Simulation summary

Q: What does MS2 give for orthorhombic As2BaZn2?
A: The formation energy is -0.71 eV/atom.

Task: estimate the BLYP result for RhSn2 (space group I4/mcm).
Answer: formation energy -0.16 eV/atom

Task: estimate the optB86b-vdW result for orthorhombic SiSe2 (space group Ibam).
Answer: formation energy -0.38 eV/atom
Experiment gives it a formation enthalpy of -180 kJ/mol (298 K, thermochemical tables).

Task: estimate the B3LYP result for β-FeSe (space group P4/nmm).
Answer: formation energy -0.60 eV/atom
As measured, it has a formation enthalpy of -69 kJ/mol, or -0.358 eV/atom (298 K).